Computed values

At the PET-OMAD-S (machine-learned potential) level, Pb6SeTe5 (C2/m, monoclinic) shows an isotropic shear modulus μ (Hill approximation) of 20.67 GPa, a Hill-averaged Young's modulus of 53.78 GPa, a Poisson's ratio (Hill) of 0.301, a polycrystalline longitudinal sound velocity of 2.953 km s⁻¹, a shear sound speed (polycrystalline) of 1.576 km s⁻¹ and a Debye temperature from elastic constants of 164.1 K.
According to PET-OMat-S+D3(BJ) (machine-learned potential), Al4P2AsSb (Amm2, orthorhombic) ((001)-plane biaxial strain: +0.75%) has a V/N of 23.0 Å3/atom.
At the SevenNet-0 (machine-learned potential) level, Ga2InSbTe6 (Cm, monoclinic) (remark: doubtful: it includes the strain energy of another functional's geometry) shows a formation energy per atom of -0.24 eV atom⁻¹.
At the DFT (PBEsol) level, Pd2NiRu5 (I4/mmm, tetragonal) (remark: without LO-TO splitting) shows a top zone-centre optical mode of 234 1/cm.
As measured, unstrained PdSi (Pnma) has a volume of 14.51 Å³/atom (diffraction). According to DFT (r2SCAN), MnP-type PdSi (-1.2% [001] uniaxial strain) has a V/N of 14.7 Å3/atom.
According to optB86b-vdW, Ni6SiSb (P4/mmm) has a DOS within ~0.2 eV of EF of 0.558 states/eV per atom.
At the DFT (PBEsol) level, Ru3Co2Al5 (P2/m) shows a DOS within ~0.2 eV of EF of 0.679 states/eV per atom, an isotropic shear modulus μ (Hill approximation) of 116.5 GPa, a Hill-averaged Young's modulus of 294.2 GPa, a Poisson's ratio (Hill) of 0.263, a polycrystalline longitudinal sound velocity of 6.996 km s⁻¹ and a shear sound speed (polycrystalline) of 3.969 km s⁻¹.
At the DFT-LDA level, Co3Si (Pm-3m, cubic) (remark: without LO-TO splitting) shows a top zone-centre optical mode of 358 1/cm.
According to DFT (PBEsol), Hf3ZrIn2C2 (P3m1, trigonal) (remark: without LO-TO splitting) has a top zone-centre optical mode of 608 1/cm.
Experimentally, MgF2 (P42/mnm) has a band gap of 12.0 eV. According to hybrid DFT (HSE06), rutile MgF2 (initial symmetry Pnnm) has a theoretical smallest direct gap of 9.518 eV.
According to hybrid DFT (HSE06), B2NP (P3m1) (+3% biaxial strain in the (10-10) plane) has a V/N of 9.1 Å3/atom.
According to DFT (PBEsol), MoTiSiC3 (P3m1, trigonal) (remark: doubtful: the cell is unstable against strain in DFT) has a C11 of 315.8 GPa, a C12 of 161.2 GPa, a C13 of 127.6 GPa, a C33 of 386.8 GPa and a C44 of -19.41 GPa.
At the DFT (PBEsol) level, PbMg4Te2SSe2 (Cm, monoclinic) shows a polycrystalline longitudinal sound velocity of 4.295 km s⁻¹, a shear sound speed (polycrystalline) of 2.462 km s⁻¹ and a Debye temperature from elastic constants of 284.4 K.
At the hybrid DFT (HSE06) level, LaSbO4 (I41/a, tetragonal) shows a theoretical smallest direct gap of 4.595 eV.
According to PET-OMAD-S (machine-learned potential), ZrHf2B6 (P6/mmm, hexagonal) has a compression modulus of 228 GPa.
According to r2SCAN+SOC, SrYGa (I4/mmm, tetragonal) has a formation energy per atom of -0.42 eV atom⁻¹.